Simulation summary

compound	space group	method	theoretical band gap [eV]	experiment
TiS5	Cmcm, No. 63	rev-vdW-DF2	0.00	-
Ge8Te7Se	R3m	HSE	0.62	-
Ga4SnSb2Te	I-4	r²SCAN+rVV10	0.33	-
In6Se7	P2_1/m, No. 11	HSEsol	0.28	band gap = 0.73 eV (300 K, microtransmittance)